First-principles data

Q: What does PW91 give for Cs2TlBiBr6 (Fm-3m) (remark: doubtful: it includes the strain energy of another functional's geometry)?
A: The formation energy is -1.48 eV/atom.

Q: What does PBEsol give for Fe4CoPt5 (P4/mmm)?
A: The volume is 13.3 Å³/atom.

Task: estimate the PBEsol result for L12 AuAg3.
Answer: Poisson's ratio (Hill average) 0.376, longitudinal speed of sound in a polycrystal 3.723 km/s, transverse speed of sound in a polycrystal 1.662 km/s and elastic Debye temperature 218.5 K

Task: estimate the PBE result for GeSnO3 (Amm2) (remark: without LO-TO splitting).
Answer: highest zone-center phonon frequency 658 cm-1

Task: estimate the PBE result for MgAgAs-type TiPtGe.
Answer: lattice constant a 5.988 Å, density 9.763 g/cm³, mean distance to the nearest neighbour 2.593 Å, shortest distance from Ti to its first shell of neighbours 2.593 Å and longest distance from Ti to its first shell of neighbours 2.593 Å
In the lab, it shows a = 5.935 Å (powder, diffraction).

Task: estimate the PBE result for Mn4O3S3 (R32).
Answer: net magnetic moment 0.00 μB/atom

Q: What does optB88-vdW give for boron phosphide (BP) (P63/mmc)?
A: The elastic constant C44 is 6.80 GPa and the Poisson's ratio (Hill average) is 0.228.
In experiments on BP (F-43m), the Poisson's ratio is 0.19.

Q: What does LDA give for Al5BN3As3 (Cm) (at 3 GPa)?
A: The calculated band gap is 0.00 eV.